revTPSS run on BaFeSi4O10 [P4/ncc] finished: bulk modulus = 83 GPa; vs experiment: bulk modulus = 62 GPa (gillespite I (tetragonal), single crystal, isothermal, static compression)
B3LYP run on bunsenite (NiO) finished: volume = 9.4 Å³ per atom; vs experiment: volume = 9.11 Å³/atom (diffraction)
r2SCANh run on CsCl-type AuCs [Pm-3m] finished: calculated least direct gap = 2.22 eV
rVV10 run on IrS₂ [Pnma] finished: volume = 17.6 Å³ per atom; vs experiment: volume = 16.54 Å³/atom (diffraction)